First-principles data

[r²SCAN] M'-TaYO4: E_f = -3.6 eV atom⁻¹; vs lab value: formation enthalpy = -2067 kJ/mol (M' monoclinic, powder, 298 K, oxide melt solution calorimetry with literature oxide enthalpies)